{"compound": "stannite CuZn2GaS4", "system": "+2% strain along [001], no Poisson relaxation", "method": "r2SCAN", "remark": "without LO-TO splitting", "maximum zone-center phonon frequency (no LO-TO splitting) [cm-1]": 345}
{"compound": "rhombohedral Ni4PtSi3", "space_group": "#146", "system": "keeping the Ni4GeSi3 lattice", "method": "PBE", "DOS near E_F (about ±0.2 eV) [states/eV per atom]": 0.478}
{"compound": "orthorhombic MnCoP", "space_group": "#62", "system": "(100) biaxial strain, ε = -1%", "method": "PBEsol", "DOS near E_F (about ±0.4 eV) [states/eV per atom]": 0.524, "electron spin polarization in an energy window around E_F [%]": -12.13, "largest on-site spin moment [μB]": 2.466, "energy relative to the unstrained structure [meV per atom]": 2.918, "direction-averaged in-plane stress σ_ip (positive for tension) [GPa]": -4.419}
{"compound": "rhombohedral Cd2Mg3S3Se2", "space_group": "#160", "method": "HSEsol", "calculated minimum direct energy gap [eV]": 2.768}
{"compound": "tetragonal AgSbVO4", "space_group": "#95", "method": "PBE+U", "E_form [eV per atom]": -1.5}
{"compound": "orthorhombic SrSnS3", "space_group": "#62", "system": "uniaxial strain ∥ [100]: +3%", "method": "MACE-MPA-0 (machine-learned potential)", "energy relative to the unstrained structure [meV per atom]": 1.607, "uniaxial normal stress (compression negative) [GPa]": 0.787}
{"compound": "monoclinic LaLuTa2O8", "space_group": "#5", "system": "(100) biaxial strain, ε = -2.4%", "method": "PBEsol", "a [angstrom]": 7.005, "lattice parameter b [angstrom]": 10.80, "c-axis lattice parameter [angstrom]": 4.954, "mass density [g/cc]": 9.064, "mean NN distance [angstrom]": 1.971, "shortest bond length from O to its first coordination sphere [angstrom]": 1.863}
{"compound": "xenotime-type LaPO4", "method": "PBE", "remark": "without LO-TO splitting", "maximum zone-center phonon frequency (no LO-TO splitting) [cm-1]": 980, "observed": "LaPO4 (P21/c): highest zone-centre phonon 1092 cm⁻¹ (powder, 295 K, infrared absorption)"}
{"compound": "hexagonal Cu2TeSe", "space_group": "#187", "method": "PBE", "E_form [eV per atom]": 0.0}
{"compound": "B1 InN", "method": "LDA", "K_0 [GPa]": 189, "observed": "bulk modulus 170 GPa"}
{"compound": "MoSSe", "system": "2D sheet", "method": "LDA", "mean NN distance [angstrom]": 2.425, "geometric thickness (center to center of the outermost atoms) [angstrom]": 3.416, "a [angstrom]": 3.135, "lattice parameter b [angstrom]": 5.818, "mean distance d_avg of the 6 nearest atoms from the Mo site [angstrom]": 2.475}
{"compound": "orthorhombic Mg5ZnO6", "space_group": "#65", "method": "r2SCAN", "volume per atom [Å³ per atom]": 9}